First-principles data

WC predicts that thenardite (Na<sub>2</sub>SO<sub>4</sub>) (Fddd, no. 70) has a volume of 12.8 Å³ per atom. As measured, it has a volume of 12.67 Å³/atom (diffraction). r²SCAN predicts that orthorhombic PbZrO<sub>3</sub> (Amm2, no. 38) (-2% [010] uniaxial strain) has a volume of 14.6 Å³ per atom. In experiments on unstrained PbZrO3 (Amm2), the volume is 14.36 Å³/atom (diffraction). r²SCAN predicts that hexagonal OsSi (P6<sub>3</sub>/mmc, no. 194) (initial structure: wurtzite) (remark: doubtful) has a density of states within about 0.2 eV of the Fermi level of 0.385 states/eV per atom. LDA predicts that trigonal CdHgS<sub>2</sub> (P3m1, no. 156) (+1% [11-20] uniaxial strain) has a volume of 24.4 Å³ per atom.